Calculated properties

Ti3GeO8 (P2/m) | r2SCAN | cell volume per atom 10.1 Å³/atom
Ca₁₁Cu₄In₉ (Cmmm, orthorhombic) | r2SCAN+rVV10 | cell volume per atom 25.1 Å³/atom
ScHf₅N₄ (C2/m, monoclinic) | r2SCAN+rVV10 | cell volume per atom 13.8 Å³/atom
imiterite (Ag2HgS2) (P21/c) | r2SCAN | cell volume per atom 20.8 Å³/atom; vs experiment: volume = 20.34 Å³/atom (diffraction)